Simulation summary

compound	space group	case	lab value	theory	remark	result
TiTaSi<sub>4</sub>	F222, #22	-1.6% uniaxial strain along [100]	-	PBE	-	volume 14 Å3/atom
MnFeNi<sub>6</sub>	P4/mmm, #123	-	-	PBE	-	magnetic moment 1.2 Bohr magnetons per atom
CoAl<sub>7</sub>	P2/m, #10	+1.5% biaxial strain in the (001) plane	-	PBEsol	-	calculated energy band gap 0.0 eV
MgCdZn2Te4	Pm	-0.75% biaxial strain in the (001) plane	-	PBE	-	maximum distance from Zn to its first-shell neighbors 2.693 Å; out-of-plane strain normal to (001) 0.599 %
GeTiO4	P312	+1% biaxial strain in the (0001) plane	-	PBEsol	-	m<sub>e</sub>* 1.92 m₀
cubic BaTiO<sub>3</sub>	Pm-3m, #221	-	a = 3.98 Å (E2_1 (perovskite type)), density = 6.02 g/cm³ (cubic)	r2SCAN	-	unit-cell parameter a 3.994 Å; mass density 6.077 g cm⁻³; average nearest-neighbor distance 2.162 Å; shortest bond length from Ba to its first coordination sphere 2.824 Å; maximum distance from Ba to its first-shell neighbors 2.824 Å
Ca2MgH4P2O10	P-1	+1% biaxial strain in the (001) plane	unstrained Ca2MgH4P2O10 (P-1): volume = 9.77 Å³/atom (diffraction)	MACE-MPA-0 (machine-learned potential)	-	volume 10 Å3/atom
Ge3Si5	Cm	-	-	PET-OMat-S (machine-learned potential)	without LO-TO splitting	highest optical phonon frequency at Γ 479 cm^-1